Simulation summary

PdSn4 (space group Ccce), (110) surface, 8.6 Å film by GGA-PBE -> work function 4.18 eV
MgZnGe2O6 (space group R3), Cd substituting for Mg, 1 in 4 by BLYP (remark: doubtful: it includes the strain energy of another functional's geometry) -> substitution energy 3.98 eV
AlSb by PET-OMat-S (machine-learned potential) -> volume 30.2 Å³/atom; vs measured: volume 28.86 Å³/atom (diffraction)
In2BAlSb4 (space group Pm) by MACE-MPA-0 (machine-learned potential) -> volume 29.9 Å³/atom
CdCl2 (space group R-3m), sheet, 3 layers by PBEsol+D3(BJ) -> computed band gap 3.51 eV; vs measured: bulk CdCl2 (R-3m): band gap 6.4 eV (single crystal, near-normal-incidence reflectance)
ZnO, (10-10) slab, 8.4 Å film by HSE06@PBE -> computed smallest direct gap 2.690 eV; vs measured: bulk ZnO (P63mc): band gap 3.2 eV (300 K)
Ta3Nb3C4N2 (space group Pm) by GGA-PBE -> computed band gap 0.00 eV
SrAl2Si2 (space group P-3m1), (11-20) surface, 8.4 Å film by GGA-PBEsol -> ionization energy 3.68 eV
ordered ZnSe0.5Te0.5 (space group P3m1) by r²SCAN -> computed band gap 0.99 eV; vs measured: ZnSe0.5Te0.5 (alloy, F-43m): band gap 2.3 eV
Na4H3F (space group P4/mmm), (110) slab, 11.8 Å film by GGA-PBEsol -> distance between the film's outermost nuclei 9.617 Å, shortest distance between two atoms 2.314 Å
GeP (space group C2/m), sheet, 3 layers by DFT-LDA -> ionization energy 4.84 eV
Zr4Co7Si6 (space group Im-3m) by DFT-LDA (remark: doubtful) -> density of states within about 0.4 eV of the Fermi level 0.386 states/eV per atom
anatase HfO2 by GGA-PBEsol -> lattice constant a 3.973 Å, lattice constant c 10.46 Å, density 8.467 g/cm³, mean distance to the nearest neighbour 2.048 Å, shortest distance between two atoms 2.048 Å; vs measured: HfO2 (phase not stated): density 10.01 g/cm³
WReO6 (space group Pmma), arsenic incorporated on the oxygen sublattice (site 1 of 5), 8.33% As by GGA-PBEsol -> density of states within about 0.4 eV of the Fermi level 0.204 states/eV per atom
CdFeO2 (space group R-3m) by GGA-PBE -> density of states within about 0.4 eV of the Fermi level 0.613 states/eV per atom, spin polarisation near the Fermi level -94.06 %, largest spin moment on one atom 3.639 μB
Ge3SSeTe (space group Cm), under -1.5% of biaxial strain in the (11-20) plane by GGA-PBE -> computed widest gap near the Fermi level 0.338 eV, computed gap between filled and empty levels 0.338 eV